Task: estimate the r2SCAN result for tantalum nitride (TaN₂) in C2/m (treated as non-magnetic).
Answer: volume 15 Å³/atom

Q: What does r2SCAN give for Heusler ScNi₂Sn in Fm-3m?
A: The volume is 15 Å³/atom.
Experimentally, it has a volume of 15.10 Å³/atom (diffraction).

Task: estimate the r2SCAN result for indium aluminum nitride (In₂AlN₂) in I-4m2.
Answer: volume 15 Å³/atom

Task: estimate the r2SCAN+rVV10 result for Sc₂Si₅Sb₃ in R3m.
Answer: volume 23 Å³/atom